Ru₂VZn in P4/mmm, [110] axis strained uniaxially by -1.5%; DFT (LDA); mean density of states in a window of roughly ±0.2 eV centred on E_F: 0.650 states/eV per atom; ⟨v_F⟩: 3.669 10⁵ m/s; strain energy: 2.674 meV atom⁻¹; applied uniaxial stress (σ > 0 for tension): -4.448 GPa
ordered Hf₀.₇₅Ti₀.₂₅N in Pmmm; r²SCAN+rVV10; mean density of states in a window of roughly ±0.2 eV centred on E_F: 0.339 states/eV per atom
Z phase (CrNTa); SCAN; mean density of states in a window of roughly ±0.2 eV centred on E_F: 0.329 states/eV per atom
Co₂GeIn₂ in P3̄m1; rMS-RPBEl; mean density of states in a window of roughly ±0.2 eV centred on E_F: 0.732 states/eV per atom
Ni₂PbSc₂ in Immm; optB88-vdW; mean density of states in a window of roughly ±0.2 eV centred on E_F: 0.645 states/eV per atom
hexagonal gallium monotelluride, [11̄00] axis strained uniaxially by +2.4%; rVV10; mean density of states in a window of roughly ±0.2 eV centred on E_F: 0.030 states/eV per atom; strain energy: 3.201 meV atom⁻¹; applied uniaxial stress (σ > 0 for tension): 1.337 GPa
GeSb₂Se₂Te₂ in R3̄m, +2% biaxial (101̄0) strain at constant perpendicular cell length; DFT (PBEsol); mean density of states in a window of roughly ±0.2 eV centred on E_F: 0.112 states/eV per atom; strain energy: 8.482 meV atom⁻¹; average in-plane stress (tensile positive): 2.429 GPa
CoMnSi₄ in P4/mmm, fixed MnOsSi₄ cell; DFT (PBEsol); mean density of states in a window of roughly ±0.2 eV centred on E_F: 0.657 states/eV per atom
L21 Co₂FeSi, uniaxially strained by -3.6% along [001], zero transverse strain; DFT (LDA); mean density of states in a window of roughly ±0.2 eV centred on E_F: 1.357 states/eV per atom; ⟨v_F⟩: 1.976 10⁵ m/s; spin polarization near E_F: -67.69 %; maximum local spin moment: 2.390 μB; strain energy: 12.35 meV atom⁻¹; applied uniaxial stress (σ > 0 for tension): -11.10 GPa [lab value: unstrained Co2FeSi (L2_1 full Heusler, Fm-3m): ordered moment 2.6 μB (for Fe, 300 K, XMCD at L2)]
AgCu₂Zn in Pm; DFT (r2SCAN); mean density of states in a window of roughly ±0.2 eV centred on E_F: 0.246 states/eV per atom; G_VRH: 38.84 GPa; Young's modulus (Voigt–Reuss–Hill average): 106.0 GPa; intraband plasma frequency ω_p (isotropic average): 8.014 eV; ρ × λ (directional average): 9.222 10⁻¹⁶ Ω m²; ν_H: 0.364
CaGaGePt₂ in I4mm; hybrid DFT (HSE06); mean density of states in a window of roughly ±0.2 eV centred on E_F: 0.442 states/eV per atom
AgBaCd₂Ge in I4mm; DFT (PBEsol); mean density of states in a window of roughly ±0.2 eV centred on E_F: 0.367 states/eV per atom; G_VRH: 27.09 GPa; Young's modulus (Voigt–Reuss–Hill average): 69.98 GPa; elastic constant C11: 99.29 GPa; elastic constant C12: 19.43 GPa; elastic constant C13: 44.82 GPa
MoNb₂Si₂ in P4/mbm; HISS; mean density of states in a window of roughly ±0.2 eV centred on E_F: 0.394 states/eV per atom
Cu₃S₄Sb in P4̄3m; DFT (PBEsol); mean density of states in a window of roughly ±0.2 eV centred on E_F: 0.276 states/eV per atom; G_VRH: 25.39 GPa; Young's modulus (Voigt–Reuss–Hill average): 69.02 GPa; elastic constant C11: 103.6 GPa; elastic constant C12: 70.84 GPa; elastic constant C44: 34.05 GPa
AsBaGeRh₂ in I4mm, (001) biaxial strain, ε = -1.5%; r²SCAN+SOC; mean density of states in a window of roughly ±0.2 eV centred on E_F: 0.393 states/eV per atom; strain energy: 4.841 meV atom⁻¹; average in-plane stress (tensile positive): -2.426 GPa
Zr3N2 in R3m; hybrid DFT (HSE06); mean density of states in a window of roughly ±0.2 eV centred on E_F: 0.547 states/eV per atom
As₄BeCuSn₂ in I4̄2m; DFT (PBEsol); mean density of states in a window of roughly ±0.2 eV centred on E_F: 0.470 states/eV per atom; G_VRH: 23.91 GPa; Young's modulus (Voigt–Reuss–Hill average): 64.17 GPa; elastic constant C11: 88.78 GPa; elastic constant C12: 60.36 GPa; elastic constant C13: 56.48 GPa
Cu₂SnTi in I4/mmm, fixed TiPd₂Sn cell; DFT (PBEsol); mean density of states in a window of roughly ±0.2 eV centred on E_F: 0.835 states/eV per atom; ⟨v_F⟩: 3.155 10⁵ m/s; intraband plasma frequency ω_p (isotropic average): 4.166 eV; ħω_p,ab: 4.191 eV; c-axis unscreened plasma energy: 4.114 eV; ρ × λ (directional average): 11.45 10⁻¹⁶ Ω m²
AlHg₃La in I4mm, (001) biaxial strain, ε = +1%; WC; mean density of states in a window of roughly ±0.2 eV centred on E_F: 0.436 states/eV per atom
Cu2C in Fm-3m; hybrid DFT (HSE06); mean density of states in a window of roughly ±0.2 eV centred on E_F: 0.382 states/eV per atom; ⟨v_F⟩: 8.823 10⁵ m/s
As₂BaNbRh in I4̄m2; AM05; mean density of states in a window of roughly ±0.2 eV centred on E_F: 0.778 states/eV per atom
L11 CuPt, (112̄0) biaxial strain, ε = +4.5%; MS1; mean density of states in a window of roughly ±0.2 eV centred on E_F: 0.448 states/eV per atom; ⟨v_F⟩: 7.358 10⁵ m/s; strain energy: 60.31 meV atom⁻¹; average in-plane stress (tensile positive): 16.34 GPa
AgSn₃Sr₂ in Cm; vdW-DF-cx; mean density of states in a window of roughly ±0.2 eV centred on E_F: 0.512 states/eV per atom
Nb5TaIr2 in P-4m2; AM05; mean density of states in a window of roughly ±0.2 eV centred on E_F: 0.636 states/eV per atom